First-principles data

MoAlB MAB phase | r2SCAN | formation energy from the elements: -0.48 eV per atom [expt.: formation enthalpy -132 kJ/mol (layered orthorhombic MoAlB, ceramic, 298 K, thermal analysis and calorimetry with literature data for MoB and Al)]
Ti2MnAl (Fm-3m) | r2SCAN | magnetic moment: 0.01 Bohr magnetons per atom
tetragonal Ag2MgO2 (#92) | r2SCAN+rVV10 | crystallographic density D_x: 6.43 g/cm^3 | energy above the lowest-energy combination of other phases: 57 meV atom⁻¹ | E_coh: 4.02 eV per atom
Al3CrO6 (P-31c) | r2SCAN+U | average volume per atom: 8.8 Å3/atom
Cr2Mn3H5 (P-3m1), double counting: fixed, bands: r2scan, kelvin: 600 | r2SCAN+DMFT at 600 K with a fixed double counting, paramagnetic | largest unscreened (instantaneous) local moment along one axis within DMFT: 2.69 Bohr magnetons
rhombohedral Cu3Si2B2 (#148), without spin polarization | r2SCAN | average volume per atom: 12.7 Å3/atom
monoclinic MgSiO3 (#4) | r2SCAN | formation energy from the elements: -2.94 eV per atom [expt.: MgSiO3 (I): formation enthalpy -1548.9 kJ/mol (298.15 K, HF solution calorimetry)]
ZrGe3 (Cmcm) | r2SCAN | formation energy from the elements: -0.31 eV per atom